Computed values

| compound | symmetry | functional | result | measured |
|---|---|---|---|---|
| ordered In$_{0.5}$Ga$_{0.5}$Te | C2/m | r2SCANh | calculated band gap E$_g$ 1.1 eV | - |
| Rb$_2$TeBr$_2$F$_4$ | I4/mmm | r2SCAN+rVV10 | total magnetic moment per atom 0.0 μ_B/atom | - |
| Cs$_3$SnF$_5$ | Cm | r2SCAN+rVV10 | D$_{calc}$ 4.59 g cm⁻³; cohesive energy E$_c$ 3.95 eV atom⁻¹ | - |
| ordered Sc$_3$Ga$_{0.5}$Al$_{0.5}$ | P$\bar{6}$m2 | DFT (PBE) | largest local moment 0.26 Bohr magnetons; saturation magnetisation μ_0M_s 0.15 T; spin polarization ratio at the Fermi energy (absolute value) 28 %; lowest energy among non-FM spin configurations, referenced to FM 1 meV per magnetic atom | - |
| MnFeS2 | Pccm | DFT (PBEsol) | mean atomic volume 16 Å3/atom | - |
| epsilon-silver vanadium oxide | - | r2SCAN+rVV10 | total magnetic moment per atom 0.0 μ_B/atom | - |
| double perovskite Ca$_2$MgOsO$_6$ | - | DFT (r2SCAN) | D$_{calc}$ 5.67 g cm⁻³; energy relative to competing phases -47 meV atom⁻¹; cohesive energy E$_c$ 5.57 eV atom⁻¹; DOS(E$_F$) 0.34 per eV per atom | - |
| MnFe3SbAs | P4mm | DFT (r2SCAN) | E$_{form}$ 0.0 eV atom⁻¹ | - |
| OsPS | P2$_1$/c | hybrid DFT (HSE06) | calculated smallest direct gap 2.49 eV | - |
| Gd2CSe | R-3m | DFT (r2SCAN) | calculated band gap E$_g$ 0.0 eV | - |
| MnWCl$_5$ | P$\bar{6}$ | r2SCAN+U | mean atomic volume 31 Å3/atom | - |
| AgAuBr3Cl | Cc | hybrid DFT (HSE06) | calculated band gap E$_g$ 1.7 eV | - |
| Rb2TlCuF6 | Fm-3m | DFT (r2SCAN) | D$_{calc}$ 5.37 g cm⁻³; energy relative to competing phases 55 meV atom⁻¹; cohesive energy E$_c$ 3.63 eV atom⁻¹ | - |
| LiSi$_4$C$_2$N$_3$ | Cmc2$_1$ | DFT (r2SCAN) | mean atomic volume 10 Å3/atom | - |
| Sr2Fe2O5 | Ima2 | DFT (r2SCAN) | mean atomic volume 13 Å3/atom | volume = 13.57 Å³/atom (diffraction) |
| Ag6V2O7 | P1 | DFT (r2SCAN) | D$_{calc}$ 6.59 g cm⁻³; energy relative to competing phases 40 meV atom⁻¹; cohesive energy E$_c$ 4.35 eV atom⁻¹ | - |
| KAgBi$_2$O$_4$ | C2/m | DFT (r2SCAN) | D$_{calc}$ 6.81 g cm⁻³; energy relative to competing phases 89 meV atom⁻¹; cohesive energy E$_c$ 3.55 eV atom⁻¹ | - |
| Tl$_2$Ba$_2$Se$_3$ | R$\bar{3}$m | hybrid DFT (HSE06) | calculated smallest direct gap 2.35 eV | - |
| K$_2$AgCeBr$_6$ | Fm$\bar{3}$m | DFT (r2SCAN) | largest local moment 1.01 Bohr magnetons; saturation magnetisation μ_0M_s 0.03 T; lowest energy among non-FM spin configurations, referenced to FM 0.0 meV per magnetic atom | - |
| sodium lutetium tetrafluoride | I4$_1$/amd | PBEsol, harmonic | lowest Γ-point optical phonon frequency (PBEsol, negative if imaginary) 9 cm^-1; ω$_{max}$(Γ) (PBEsol, no NAC) 470 cm^-1; minimum phonon wavenumber over wave vectors that double the unit cell (DFT-PBEsol, negative when imaginary) 52 cm^-1; GGA-PBEsol frequency of the leading phonon instability (negative, 0 if absent) 0 cm^-1; ω$_{max}$ (PBEsol phonons) 470 cm^-1; ⟨ω$_{ph}$⟩ from PBEsol 243 cm^-1 | - |
| Ba$_4$MnCrO$_4$(CO$_3$)$_2$ | C2 | r2SCAN+U+rVV10 | D$_{calc}$ 5.35 g cm⁻³; energy relative to competing phases 43 meV atom⁻¹ | - |
| SrCaFe$_2$O$_5$ | Pmc2$_1$ | DFT (r2SCAN) | largest local moment 3.73 Bohr magnetons; saturation magnetisation μ_0M_s 0.00 T; lowest energy among non-FM spin configurations, referenced to FM -299 meV per magnetic atom | - |
| MnCo$_2$CuC | P4/mmm | DFT (r2SCAN) | D$_{calc}$ 7.53 g cm⁻³; cohesive energy E$_c$ 4.69 eV atom⁻¹; DOS(E$_F$) 0.51 per eV per atom | - |
| AgB$_5$S$_8$ | P$\bar{4}$2m | DFT (r2SCAN) | D$_{calc}$ 3.26 g cm⁻³; cohesive energy E$_c$ 4.43 eV atom⁻¹ | - |